Calculated properties

We ran DFT-PBEsol on Sr2CaNAs in Imma, orthorhombic and found that its cell volume per atom is 24 A^3/atom.

When HfN in P-62m (+3% biaxial strain in the (0001) plane) is calculated with DFT-PBEsol, the cell volume per atom is 13 A^3/atom. Experiment gives unstrained HfN (Fm-3m) a volume of 11.53 Å³/atom (diffraction).

We ran vdW-DF2 on Mg3ZnSTeSe2 in Amm2 and found that its cell volume per atom is 28 A^3/atom.

When La2CoGa8 in P4/mmm (+2% uniaxial strain along [100]) is calculated with PET-OMat-S (machine-learned potential), the cell volume per atom is 20 A^3/atom.

We ran DFT-PBEsol on In3GaS4Te2 in Cm, monoclinic (at 4.5 GPa) and found that its cell volume per atom is 25 A^3/atom.

When Pt7Cu in Fm-3m, cubic is calculated with rMS-RPBEl, the cell volume per atom is 15 A^3/atom. When Pt7Cu (Fm-3m) is measured, the volume is 14.77 Å³/atom (diffraction).

When chalcopyrite MgSiN2 (+2.4% biaxial strain in the (001) plane) is calculated with LAK, the cell volume per atom is 11 A^3/atom.

When CrNb2CN2 in I4/mmm, tetragonal is calculated with DFT-r2SCAN, the cell volume per atom is 11 A^3/atom.

We ran PET-OMat-S (machine-learned potential) on Cs2PtBi2 in Cmcm, orthorhombic and found that its cell volume per atom is 44 A^3/atom.

We ran rev-vdW-DF2 on beta-GaS and found that its cell volume per atom is 22 A^3/atom. As measured, it has a volume of 21.57 Å³/atom (diffraction).

When La3Cu2Ge4 in C2/m, monoclinic (+2.4% uniaxial strain along [100]) is calculated with DFT-PBEsol, the cell volume per atom is 22 A^3/atom.

We ran SevenNet-0+D3(BJ) (machine-learned potential) on W2MoSe4Te2 in P3m1 (-0.75% biaxial strain in the (0001) plane) and found that its cell volume per atom is 22 A^3/atom.

When NaCuSe in Cmme, orthorhombic is calculated with DFT-r2SCAN (remark: doubtful: it relaxed to a cell whose proportions differ from the given one's by over 8%), the cell volume per atom is 25 A^3/atom. Experiment gives NaCuSe (P4/nmm) a volume of 19.11 Å³/atom (diffraction).

When Ca2VO4 in I4/mmm, tetragonal is calculated with MACE-MPA-0 (machine-learned potential), the cell volume per atom is 12 A^3/atom.

We ran DFT-PBEsol on YAlTa2O8 in P2, monoclinic and found that its cell volume per atom is 11 A^3/atom.

We ran MACE-MPA-0 (machine-learned potential) on beta-Li3TaO4 (-1% uniaxial strain along [001]) and found that its cell volume per atom is 10 A^3/atom. Measurements on unstrained Li3TaO4 (C2/c) find a volume of 9.43 Å³/atom (293 K, diffraction).

We ran DFT-PBEsol on Ga2Zr6SO in Fm-3m, cubic and found that its cell volume per atom is 19 A^3/atom.

When Ti3S in P6_322, hexagonal is calculated with DFT-PBEsol, the cell volume per atom is 17 A^3/atom.

When BaCaAl4O8 in Pm, monoclinic is calculated with DFT-r2SCAN, the cell volume per atom is 11 A^3/atom.

When HfTa2Fe3 in P4/mmm, tetragonal is calculated with DFT (LDA), the cell volume per atom is 14 A^3/atom.

We ran SOGGA on Hf2Au4Cd3 in P-3m1, trigonal and found that its cell volume per atom is 18 A^3/atom.

When Cs2ZrClBr5 in I4mm, tetragonal is calculated with DFT-PBEsol, the cell volume per atom is 34 A^3/atom.

We ran DFT-r2SCAN on Ti3TaC3 in Cmcm and found that its cell volume per atom is 12 A^3/atom.

We ran TM on CuAuNiSn2 in P3m1, trigonal and found that its cell volume per atom is 17 A^3/atom.

We ran BEEF-vdW on CuTlSe2 in P-4m2 and found that its cell volume per atom is 28 A^3/atom. In the lab, CuTlSe2 (I-42d) shows a volume of 24.81 Å³/atom (diffraction).

We ran DFT-PBEsol on Ta3Co in Cmcm, orthorhombic and found that its cell volume per atom is 16 A^3/atom.

We ran DFT-PBEsol on La2AlLuO6 in Pm, monoclinic (+1% uniaxial strain along [001]) and found that its cell volume per atom is 16 A^3/atom.

When IrMo4Al5 in P4/mmm is calculated with vdW-DF3-opt1, the cell volume per atom is 15 A^3/atom.

We ran DFT-PBEsol on FeSi-type CrSi (-3% uniaxial strain along [110]) and found that its cell volume per atom is 12 A^3/atom. Experimentally, unstrained CrSi (P213) has a volume of 12.33 Å³/atom (diffraction).

We ran DFT-PBEsol on Y2NiGe3 in P6/mmm, hexagonal (+1.5% biaxial strain in the (11-20) plane) and found that its cell volume per atom is 19 A^3/atom.

When In3CdBi in P2_1/m, monoclinic is calculated with DFT-HSE06, the cell volume per atom is 27 A^3/atom.

We ran DFT-PBEsol on V2W4C3N3 in P3m1, trigonal and found that its cell volume per atom is 10 A^3/atom.